Simulation summary

Nb₂ZrC₃ [C2/m, no. 12] | r2SCAN | net spin moment: 0.0 Bohr magnetons per atom
delafossite FeCuO₂ [R3̄m, no. 166] | HSE06 | frequency of the most intense IR-active phonon with the HSE06 hybrid functional: 326 1/cm | integrated molar absorption coefficient of the strongest IR line at the HSE06 level: 2027 km/mol per formula unit | total IR intensity per unit volume (HSE06): 58.95 km/mol per Å³ | fraction of the total IR intensity in the strongest line (HSE06): 75 % | frequency of the highest optical mode at Γ calculated with the HSE06 hybrid functional, neglecting LO–TO splitting: 697 1/cm; vs lab value: highest zone-centre phonon = 692 cm⁻¹ (delafossite 3R rhombohedral, single crystal, 300 K, polarized micro-Raman)
Sr₄GeSiB₄O₁₄ [P1, no. 1] | r2SCAN | modulus of elasticity in shear: 59 GPa | elastic modulus (E): 150 GPa
SnNH₃ICl [P1, no. 1] | HSE06 | calculated bandgap energy: 3.5 eV
BiIn₂Te [P4/mmm, no. 123] | PBEsol | K_0: 50 GPa
AuAt [F-43m] | r2SCAN+rVV10 | cell volume per atom: 36 Å3/atom
La6O6(O2)5 [C2/m] | HSE06, on the structure from r2SCAN+rVV10 | high-frequency dielectric constant ε_∞: 6.42
InRbCsSb₂ [Pnma, no. 62] | r2SCAN+rVV10 | ΔH_f: -0.5 eV per atom
Ge5P12S5 [Pm] | HSE06 | calculated smallest direct band-gap energy E_g,dir: 0.98 eV
TcIrMg₂O₆ [P2₁/c, no. 14] | r2SCAN | ΔH_f: -1.9 eV per atom
W₈Pr₄Si₈C₃ (102) [P4/mmm, no. 123] | r2SCAN | surface energy γ: 1.9 J m-2
YTlS₂ [R3̄m, no. 166] | DD-r2SCANH with spin-orbit coupling | calculated bandgap energy: 2.3 eV
Zn5Sn3VN9 [P21] | r2SCAN | ΔH_f: -0.2 eV per atom
BiMgLi₂ [Fm3̄m, no. 225] | r2SCAN+rVV10 | cell volume per atom: 21 Å3/atom
GeSiN₂ [Pna2₁, no. 33] | DD-r2SCANH with spin-orbit coupling | calculated bandgap energy: 3.2 eV
Sn₅Y₃Sr₃LiO₁₈ (011) [P2₁/m, no. 11] | r2SCAN | surface energy γ: 1.0 J m-2